Calculated properties

Fe₅In (No. 65) / MACE-MPA-0 (machine-learned potential) / volume per atom: 13.3 A^3/atom
SbBPAs (No. 160) / BEEF-vdW / volume per atom: 19.3 A^3/atom
AgCuO₂ (No. 14) / r²SCAN / volume per atom: 11.6 A^3/atom; vs measured: volume 11.88 Å³/atom (diffraction)
La₃YLu₂O₉ (No. 156), +1.5% uniaxial strain along [0001] / MACE-MPA-0 (machine-learned potential) / volume per atom: 14.9 A^3/atom